Simulation summary

WSiC₂ (R3m), aluminum at the silicon position, 1 in 7 by DFT (r2SCAN) → lattice parameter a 3.135 angstrom, lattice parameter c 16.57 angstrom, mean distance between the dopant and its 4 nearest neighbours 2.032 angstrom, relative change in mean atomic volume 1.193 %
ordered Ge₀.₈Si₀.₂ (P1̄) by DFT (PBE) → lattice parameter a 4.033 angstrom, unit-cell parameter b 4.033 angstrom, lattice parameter c 16.60 angstrom
SnSi₂Ge₃ (P1), gallium at the tin position (site 2 of 2), 1 in 4 by DFT (PBEsol) → lattice parameter a 3.971 angstrom, unit-cell parameter b 7.057 angstrom, lattice parameter c 10.69 angstrom, mean distance between the dopant and its 4 nearest neighbours 2.436 angstrom, relative change in mean atomic volume -2.115 %
As₂SSeBr₂ (P2₁/m) by PBE+D3(BJ) → lattice parameter a 8.123 angstrom, unit-cell parameter b 3.733 angstrom, lattice parameter c 9.678 angstrom, mass density 4.761 g/cm³, mean distance to the closest neighbouring atom 2.518 angstrom, angle between the a and c axes of the conventional cell 90.98 deg
Ti-Nb-Co compound TiNbCo₄ (F4̄3m), nickel at the cobalt position, 1 in 16 by DFT (LDA) → lattice parameter a 6.540 angstrom, mean distance between the dopant and its 6 nearest neighbours 2.321 angstrom, relative change in mean atomic volume 0.166 %
NbReSi (P31m) by DFT (PBE) → lattice parameter a 6.872 angstrom, lattice parameter c 3.309 angstrom
HfSSe (P2₁/m) by r2SCAN+D3(BJ) → lattice parameter a 6.086 angstrom, unit-cell parameter b 3.684 angstrom, lattice parameter c 6.370 angstrom
ZrSSe (P3m1) by rev-vdW-DF2 → lattice parameter a 3.715 angstrom, lattice parameter c 6.008 angstrom, mass density 4.677 g/cm³, mean distance to the closest neighbouring atom 2.609 angstrom, mean interlayer d-spacing 6.008 angstrom
niobium molybdenum selenide NbMoSe₄ (P6̄m2) by PBE+D3(BJ) → lattice parameter a 3.361 angstrom, lattice parameter c 12.27 angstrom
ordered Ga₀.₇₅Al₀.₂₅N (P3m1), germanium at the aluminum position, 1 in 4 by DFT (PBEsol) → lattice parameter a 3.181 angstrom, lattice parameter c 10.34 angstrom, mean distance between the dopant and its 4 nearest neighbours 1.952 angstrom, relative change in mean atomic volume 1.631 %
GeSc₂Se₂Te₂ (Imm2), arsenic at the selenium position (4-fold site), 25% As by DFT (r2SCAN) → lattice parameter a 5.653 angstrom, unit-cell parameter b 5.704 angstrom, lattice parameter c 11.59 angstrom, mean distance between the dopant and its 4 nearest neighbours 2.706 angstrom, relative change in mean atomic volume 0.409 %
In₂Li₂SeS₃ (C2), phosphorus at the sulfur position (site 2 of 2), 8.33% P by DFT (r2SCAN) → lattice parameter a 12.81 angstrom, unit-cell parameter b 5.781 angstrom, lattice parameter c 5.788 angstrom, mean distance between the dopant and its 4 nearest neighbours 2.570 angstrom, relative change in mean atomic volume 0.667 %
Ca-Cd-Zn compound CaCdZn (Ima2) by DFT (PBE) → lattice parameter a 4.784 angstrom, unit-cell parameter b 8.013 angstrom, lattice parameter c 7.552 angstrom
aluminum chloride AlCl₃ (R3̄c) by DFT (PBE) → lattice parameter a 6.036 angstrom, lattice parameter c 16.07 angstrom
B2 MgAu (Pm-3m) by DFT (r2SCAN) → lattice parameter a 3.267 angstrom [observed: a = 3.266 Å (CsCl type (B2))]
Li-Sn compound Li₇Sn₂ (Cmmm) by DFT (PBEsol) → lattice parameter a 9.709 angstrom, unit-cell parameter b 13.71 angstrom, lattice parameter c 4.662 angstrom [observed: a = 9.8, b = 13.8, c = 4.75 Å (diffraction, on the paper's own axes)]
scheelite-type NaO₄I by DFT (r2SCAN) → lattice parameter a 5.302 angstrom, lattice parameter c 11.76 angstrom, mass density 4.296 g/cm³, mean distance to the closest neighbouring atom 1.899 angstrom, minimum nearest-neighbour distance 1.779 angstrom [observed: a = 5.33, c = 11.95 Å (H0_4 type), density 4.17 g/cm³]
zinc-blende AlSb, lead at the aluminum position, 25% Pb by DFT (PBEsol) → lattice parameter a 6.335 angstrom, mean distance between the dopant and its 4 nearest neighbours 2.938 angstrom, relative change in mean atomic volume 8.313 %
Pt2STe (R3m) by PBE+D3(BJ) → lattice parameter a 3.756 angstrom, lattice parameter c 19.20 angstrom, mass density 11.68 g/cm³, mean distance to the closest neighbouring atom 2.467 angstrom, mean interlayer d-spacing 6.399 angstrom
rock-salt YSb, hafnium at the yttrium position, 1 in 16 by DFT (PBEsol) → lattice parameter a 6.093 angstrom, mean distance between the dopant and its 6 nearest neighbours 2.952 angstrom, relative change in mean atomic volume -1.341 %
VTaC2 (P4/mmm) by DFT (PBE) → lattice parameter a 3.081 angstrom, lattice parameter c 4.333 angstrom, mass density 10.33 g/cm³, mean distance to the closest neighbouring atom 2.167 angstrom, minimum nearest-neighbour distance 2.167 angstrom
tin platinum selenide SnPtSe₄ (C2/m) by PBE+D3(BJ) → lattice parameter a 12.73 angstrom, unit-cell parameter b 3.812 angstrom, lattice parameter c 6.581 angstrom, mass density 7.613 g/cm³, mean distance to the closest neighbouring atom 2.564 angstrom, angle between the a and c axes of the conventional cell 120.7 deg
WNbS₂Se₂ (P6̄m2), phosphorus at the sulfur position, 1 in 8 by rev-vdW-DF2 → lattice parameter a 3.306 angstrom, lattice parameter c 12.53 angstrom, mean distance between the dopant and its 3 nearest neighbours 2.453 angstrom, relative change in mean atomic volume -0.528 %
GeSi₂N₄ (P2₁/m), oxygen at the nitrogen position (site 4 of 4), 1 in 16 by DFT (LDA) → lattice parameter a 7.704 angstrom, unit-cell parameter b 2.966 angstrom, lattice parameter c 7.771 angstrom, mean distance between the dopant and its 3 nearest neighbours 1.804 angstrom, relative change in mean atomic volume 1.234 %